SnSi3O8 (P3m1) by MACE-MPA-0+D3(BJ) (machine-learned potential) (remark: without LO-TO splitting) → ω_max(Γ) 1205 cm-1
fluorite-type PtAl2 (Fm-3m) by PET-OMat-S (machine-learned potential) (remark: without LO-TO splitting) → ω_max(Γ) 269 cm-1
cubic BAs (F-43m) by PBEsol (remark: without LO-TO splitting) → ω_max(Γ) 691 cm-1 [experiment: highest zone-centre phonon 698 cm⁻¹ (zinc blende, single crystal, 294 K, Raman spectroscopy)]
CuCoPtNi (Pmmm) by EAM (force field) (remark: without LO-TO splitting) → ω_max(Γ) 282 cm-1
RePtSb (F-43m), in the unit cell of MnPtSb by LDA (remark: doubtful; without LO-TO splitting) → ω_max(Γ) 170 cm-1
La2BiAlO6 (P4/mmm) by MACE-MPA-0 (machine-learned potential) (remark: without LO-TO splitting) → ω_max(Γ) 761 cm-1
In2AlN2As (P3m1) by LDA (remark: without LO-TO splitting) → ω_max(Γ) 612 cm-1
MgZn3S4 (P3m1), +3% equibiaxial strain in (0001) by PBE (remark: doubtful; without LO-TO splitting) → ω_max(Γ) 346 cm-1
stannic oxide (C2221) by PBE (remark: without LO-TO splitting) → ω_max(Γ) 878 cm-1 [experiment: SnO2 (rutile, P42/mnm): highest zone-centre phonon 779.5 cm⁻¹ (powder, 80 K, Raman spectroscopy)]
LaTiAsO6 (P312), in the unit cell of LaTiSbO6 by PBE (remark: without LO-TO splitting) → ω_max(Γ) 625 cm-1
fluorite-type cobalt disilicide (Fm-3m) by GFN1-xTB (tight binding) (remark: without LO-TO splitting) → ω_max(Γ) 337 cm-1
wurtzite InSb (P63mc), -1.5% uniaxial strain along [1-100] by PET-OMAD-S (machine-learned potential) (remark: without LO-TO splitting) → ω_max(Γ) 175 cm-1 [experiment: unstrained InSb (F-43m): highest zone-centre phonon 184.8 cm⁻¹]
hexagonal-diamond germanium (P63/mmc), +3% strain applied along the [11-20] axis by GFN1-xTB (tight binding) (remark: without LO-TO splitting) → ω_max(Γ) 227 cm-1 [experiment: unstrained Ge (4-layer polytype, P63/mmc): highest zone-centre phonon 299 cm⁻¹ (powder, Raman)]
B2 ScAl (Pm-3m) by MACE-MPA-0 (machine-learned potential) (remark: without LO-TO splitting) → ω_max(Γ) 279 cm-1
rock-salt InN (Fm-3m) by r2SCAN+rVV10 (remark: without LO-TO splitting) → ω_max(Γ) 297 cm-1 [experiment: InN (F-43m): highest zone-centre phonon 457 cm⁻¹ (film, Raman scattering)]
WMoS2Se2 (Cm), [010], [001] shear strain component = +1.2% by PBE+D3(BJ) (remark: without LO-TO splitting) → ω_max(Γ) 429 cm-1
Hg4Se3Te (P3m1) by Stillinger-Weber (force field) (remark: without LO-TO splitting) → ω_max(Γ) 212 cm-1
NbW6 (Fmmm) by PET-MAD-S 1.6 (machine-learned potential) (remark: without LO-TO splitting) → ω_max(Γ) 198 cm-1
tetragonal BaTiO3 (P4mm), +3% biaxial strain in the (110) plane by LDA (remark: without LO-TO splitting) → ω_max(Γ) 534 cm-1 [experiment: unstrained BaTiO3 (P4mm): highest zone-centre phonon 515 cm⁻¹ (single crystal, Raman)]
Fe2Pt3Pd3 (P4mm) by MACE-MPA-0 (machine-learned potential) (remark: without LO-TO splitting) → ω_max(Γ) 206 cm-1
high cristobalite (silicon dioxide), +2.4% strain applied along the [111] axis by PBEsol (remark: without LO-TO splitting) → ω_max(Γ) 1178 cm-1 [experiment: unstrained SiO2 (rutile (stishovite), P42/mnm): highest zone-centre phonon 967 cm⁻¹ (Raman scattering)]
hexagonal InGaO3, +1.5% [0001] uniaxial strain, lateral dimensions fixed by PBEsol (remark: without LO-TO splitting) → ω_max(Γ) 623 cm-1
rutile magnesium fluoride by LDA (remark: without LO-TO splitting) → ω_max(Γ) 525 cm-1 [experiment: highest zone-centre phonon 511.2 cm⁻¹ (rutile, single crystal, 300 K, Raman spectroscopy)]
RbAgCl2 (P-3m1) by PBE+D3(BJ) (remark: without LO-TO splitting) → ω_max(Γ) 179 cm-1